DFT results

1. ordered Cd0.5Zn0.5Te [No. 156], ε_biaxial = -0.5%, strain plane (0001): PW91 calculated largest spacing between adjacent energy levels near the Fermi level 0.588 eV, calculated HOMO-LUMO energy gap ΔEHL 0.588 eV
2. P1 S6 Sb1 Sn1 [No. 146], tin-site indium, site fraction 1/4: r2SCAN+D3(BJ)-ATM calculated largest spacing between adjacent energy levels near the Fermi level 0.989 eV, calculated HOMO-LUMO energy gap ΔEHL 0.000 eV
3. willemite-II silicon nitride, nitrogen-site sulfur, site fraction 1/16: GFN1-xTB (tight binding) calculated largest spacing between adjacent energy levels near the Fermi level 3.066 eV, calculated HOMO-LUMO energy gap ΔEHL 0.000 eV; vs expt.: undoped Si3N4 (amorphous): band gap = 5.0 eV (approximate value)
4. WS2 (tungsten disulfide), neutral tungsten antisite on the sulfur site in a sheet, supercell of 36 atoms: HSE06@PBE (remark: doubtful) calculated largest spacing between adjacent energy levels near the Fermi level 1.162 eV
5. B1 Ga2 P3 [No. 9], neutral boron self-interstitial, supercell of 36 atoms: DFT (LDA) calculated largest spacing between adjacent energy levels near the Fermi level 0.662 eV, calculated HOMO-LUMO energy gap ΔEHL 0.000 eV
6. ordered MoS1.5Se0.5 [No. 187], molybdenum-site rhenium (site 1 of 3), site fraction 1/12: PBE+D3(BJ) calculated largest spacing between adjacent energy levels near the Fermi level 0.231 eV, calculated HOMO-LUMO energy gap ΔEHL 0.000 eV; vs expt.: MoS1.5Se0.5 (alloy, P63/mmc): optical gap = 1.79 eV (1 layer, photoluminescence)
7. Cd6 S1 Se5 [No. 156]: HSE06@PBE calculated largest spacing between adjacent energy levels near the Fermi level 1.337 eV, calculated HOMO-LUMO energy gap ΔEHL 1.337 eV
8. ordered Rb0.5Na0.5HO [No. 6]: DFT (PBEsol) calculated largest spacing between adjacent energy levels near the Fermi level 2.483 eV, calculated HOMO-LUMO energy gap ΔEHL 2.483 eV